When Mg2MnF6 [P-31m] (temperature: 300) is calculated with r2SCAN+U (remark: without scattering by spins), the largest principal value of the r2SCAN+U BTE lattice thermal conductivity tensor at 300 K is 8.88 W/(m·K), the average lattice thermal conductivity of the isotopically pure crystal at 300 K (BTE, r2SCAN+U) is 8.21 W/(m·K), the κ$_L$ along a at 300 K (BTE, r2SCAN+U) is 8.88 W/(m·K), the b-axis lattice thermal conductivity κ$_l$ at T = 300 K from Boltzmann transport theory at the r²SCAN+U level is 8.88 W/(m·K) and the c-axis lattice thermal conductivity at 300 K from the Boltzmann transport equation with r2SCAN+U is 6.78 W/(m·K).
When Ta$_2$IrAl$_3$ [P6$_3$/mmc, no. 194] is calculated with Meep, on r2SCAN, the contrast of the reticle's dense line/space pattern is 95.8 % and the reticle-induced offset in best focus between two pitches is 6.1 nm.
Experiment gives K2Sn2O3 (R-3m) a volume of 21.28 Å³/atom (diffraction). When K$_2$Sn$_2$O$_3$ [Pmmn, no. 59] is calculated with r2SCAN+rVV10, the V/N is 20.4 Å³/atom.
When the (100) surface plane of Pd$_2$Ag$_{11}$Zn$_7$ [P4/mmm, no. 123] is calculated with PBEsol, the E$_{surf}$ is 1.21 J m-2.
When 3R-CuRhO$_2$ is calculated with Meep, on r2SCAN+U with the gap of HSE06, the wire-grid polarizer extinction ratio at 248 nm is 33.6 dB and the wire-grid transmission for the passed polarisation at 248 nm is 44 %.
We ran r2SCAN+U on BiRuO4 [P21/c] and found that its formation energy from the elements is -1.13 eV/atom.
When Mg$_4$Pd$_4$GeSb$_3$ [P$\bar{4}$3m, no. 215] is calculated with r2SCAN+rVV10, the photon-energy span of the optically clear window above the lowest-lying plasmon mode is 0.06 eV, the width of the energy window where the principal components of Re ε differ in sign is 0.00 eV, the CIE 1976 a,b chroma is 55, the lightness index L* is 74, the CIELAB red–green component is 32 and the yellowness (b*) is 45.
When Ba$_2$SmMoO$_6$ [C2/m, no. 12] is calculated with r2SCAN+U, the formation energy from the elements is -3.03 eV/atom.
When Zr$_2$Nb$_3$MoB$_{12}$ [P6/mmm, no. 191] is calculated with r²SCAN, the volumetric mass density is 6.69 g cm⁻³, the ΔE vs. competing phases is 41 meV atom⁻¹, the atomisation energy per atom is 6.92 eV/atom and the DOS at the Fermi level is 0.30 per eV per atom.
When Ta$_2$O$_3$F$_3$ [I2$_1$3, no. 199] is calculated with r2SCAN, from the Fermi surface, the direction-averaged plasma frequency is 2.33 eV.
When O3-NaScO2 [R-3m] is calculated with HSE06, the formation energy from the elements is -2.97 eV/atom.
We ran r2SCAN, quasi-harmonic to first order on LiN$_3$ [C2/m, no. 12] and found that its r²SCAN orientation-averaged coefficient of linear thermal expansion at 300 K is 48.4 10⁻⁶/K, its r2SCAN Grüneisen parameter γ at 300 K is 1.75 and its thermal pressure coefficient αK_T at 300 K calculated with r²SCAN is 4.56 MPa/K.
When Sc$_2$HfN$_3$ [P$\bar{3}$m1, no. 164] is calculated with r²SCAN, the volumetric mass density is 7.51 g cm⁻³, the ΔE vs. competing phases is 13 meV atom⁻¹, the atomisation energy per atom is 6.95 eV/atom and the DOS at the Fermi level is 0.17 per eV per atom.
When TaBeAl [P63/mmc] is calculated with r²SCAN, the V/N is 13.7 Å³/atom.
We ran HSE06, with r2SCAN's spin-orbit correction on Zn$_4$Ge$_3$Se$_{10}$ [I$\bar{4}$2d, no. 122] (wavelength: 470, thickness: 500, diameter: 20, bias: 1.2, gap: HSE06, bands: semilocal) and found that its theoretical photodiode band gap is 1.62 eV.
We ran r²SCAN on ThIrSb$_3$ [Pbcm, no. 57] and found that its magnetic moment per atom is 0.00 Bohr magnetons per atom.
When InSiSe3 [R-3] (wavelength: 470, thickness: 400, diameter: 20, bias: 0.8, gap: HSE06, bands: semilocal) is calculated with AMSET (on r2SCAN's bands), the electron mobility in the photodiode is 241.6 cm²/Vs and the μ$_h$ (photodiode) is 23.5 cm²/Vs.
We ran r2SCAN with the gap of HSE06, with independent particles on CdGeS2 [R-3m] and found that its largest principal static electronic refractive index n(0) is 3.76 and its single-oscillator energy E$_0$ is 3.5 eV.
When AgCuVO$_4$ [Pnma, no. 62] (temperature: 300) is calculated with Boltzmann equation in r2SCAN+U, the mode-averaged phonon linewidth normalized by frequency at 300 K in r2SCAN with a Hubbard U correction is 4.9 % and the off-diagonal share of the phonon thermal conductivity at 300 K (Hubbard-corrected r2SCAN) is 30 %.
We ran r²SCAN on Mg$_2$CuAl$_3$ [P6$_3$/mmc, no. 194] and found that its logarithmic average phonon frequency ω$_{log}$ in r2SCAN is 20.3 meV, its intrinsic London penetration depth calculated with r²SCAN is 39 nm, its clean-limit coherence length (r2SCAN) is 4959 nm and its electron–phonon coupling constant times mean square phonon energy in r2SCAN is 253 meV².
When the (11$\bar{2}$3) surface plane of Cu$_2$S [P6$_3$/mmc, no. 194] is calculated with r2SCAN+rVV10 (remark: perhaps lowered by a distortion), the E$_{surf}$ is 0.44 J m-2.
We ran r²SCAN on Cu$_2$InGaS$_4$ [I$\bar{4}$2m, no. 121] and found that its volumetric mass density is 4.60 g cm⁻³, its ΔE vs. competing phases is 3 meV atom⁻¹ and its atomisation energy per atom is 3.78 eV/atom.
We ran r2SCAN+U on K$_4$BaCu$_2$O$_4$ [P4$_1$2$_1$2, no. 92] (treated as non-magnetic) and found that its volumetric mass density is 3.42 g cm⁻³.
When Y$_3$Se$_4$ [Pm$\bar{3}$m, no. 221] is calculated with r2SCAN+rVV10, the Drude plasma frequency for E ∥ a is 3.73 eV, the unscreened plasma frequency along b is 3.73 eV, the c-axis plasma frequency is 3.73 eV and the ħω_p (largest principal component) is 3.73 eV.
We ran HSE06, on the structure from r2SCAN+U on MnV$_5$O$_{12}$ [P2/c, no. 13] and found that its high-frequency relative permittivity is 7.59.
When Cs$_4$Sc$_2$S$_5$ [P$\bar{1}$, no. 2] is calculated with r²SCAN, the magnetic moment per atom is 0.00 Bohr magnetons per atom.
We ran r²SCAN on the (110) surface plane of ScSbSe [P4/nmm, no. 129] and found that its E$_{surf}$ is 0.49 J m-2.
We ran r²SCAN on Fe$_2$NiH [I4/mmm, no. 139] and found that its formation energy from the elements is -0.01 eV/atom.
When NiHfO$_3$ [R$\bar{3}$, no. 148] is calculated with r2SCAN+U, the shear modulus μ is 77 GPa and the elastic modulus is 203 GPa.
Experiment gives NbBO4 (I41/amd) a volume of 8.81 Å³/atom (diffraction). When NbBO$_4$ [I4$_1$/amd, no. 141] is calculated with r²SCAN, the V/N is 8.9 Å³/atom.
We ran r2SCAN+rVV10 on In$_4$As$_3$P [Pmm2, no. 25] and found that its K$_0$ is 63 GPa.
We ran r2SCANh on YTiTaO6 [P312] and found that its theoretical E$_{gap}$ is 4.79 eV.